[r²SCAN+D4] AuAsTe (No. 29): mass per unit volume = 8.49 g/cc
[r2SCAN] LuMn2 (No. 63): net magnetic moment μ = 0.00 μB/atom
[r²SCAN+rVV10] Sr(N3)2 (Fddd): mass per unit volume = 2.80 g/cc, energy above the convex hull of competing phases = 35 meV atom⁻¹, atomisation energy per atom = 4.68 eV per atom [measured: density 2.73 g/cm³]
[r2SCAN] Zr2Ni9Ir (No. 115): net magnetic moment μ = 0.29 μB/atom
[r2SCAN] NpSi (Pnma): average volume per atom = 22.6 Å³/atom [measured: volume 21.18 Å³/atom (diffraction)]
[PBE] Rb2PdTe2 (No. 71): formation energy = -0.81 eV per atom
[PBE] BVO (BiVO4) (No. 9): average volume per atom = 17.2 Å³/atom [measured: BiVO4 (Pbcn): volume 13.51 Å³/atom (diffraction)]
[r2SCAN] Zn2(NH2)P (Cm): net magnetic moment μ = 0.00 μB/atom